r²SCAN run on hexagonal SnCoHf [P-62c, #190] finished: a = 7.059 Å, unit cell dimension c = 7.115 Å; vs lab value: a = 7.131, c = 7.054 Å (single crystal, single-crystal X-ray diffraction)
r²SCAN run on tetragonal NiPt2Co2Fe5 [P4mm, #99] finished: a = 2.765 Å, unit cell dimension c = 16.33 Å, crystallographic density D_x = 11.25 g/cm3, mean nearest-neighbor separation = 2.521 Å, minimum nearest-neighbour distance = 2.430 Å
r²SCAN run on A15 SnTa3, vanadium-on-Sn substitution, 1 in 8 finished: a = 5.278 Å, average bond length at the dopant site (12 nearest neighbors) = 2.877 Å, relative variation of the volume per atom = -0.899 %
r²SCAN run on tetragonal CuAg6 [I4/mmm, #139], Au-on-Ag substitution (Au_Ag) (site 1 of 3), 1 in 30 finished: a = 2.897 Å, unit cell dimension c = 27.43 Å, average bond length at the dopant site (12 nearest neighbors) = 2.900 Å, relative variation of the volume per atom = 0.054 %
r²SCAN run on BaMgLa2O5 [Immm], Cs substituting for Ba, 1 in 5 finished: a = 3.917 Å, length of lattice vector b = 6.093 Å, unit cell dimension c = 11.86 Å, average bond length at the dopant site (10 nearest neighbors) = 3.141 Å, relative variation of the volume per atom = 0.970 %
r²SCAN run on tetragonal Ga2Nb5Sb [I4/mcm, #140] finished: a = 6.801 Å, unit cell dimension c = 12.21 Å
r²SCAN run on monoclinic Al4InP5 [Cm, #8], Se-on-P substitution (Se_P) (site 2 of 5), 20% Se finished: a = 13.22 Å, length of lattice vector b = 3.947 Å, unit cell dimension c = 9.700 Å, average bond length at the dopant site (4 nearest neighbors) = 2.536 Å, relative variation of the volume per atom = 2.074 %
r²SCAN run on tetragonal cadmium diarsenide (CdAs2) [I4122, #98], Ni-on-Cd substitution (Ni_Cd), 1 in 8 finished: a = 7.949 Å, unit cell dimension c = 4.651 Å, average bond length at the dopant site (4 nearest neighbors) = 2.383 Å, relative variation of the volume per atom = -3.722 %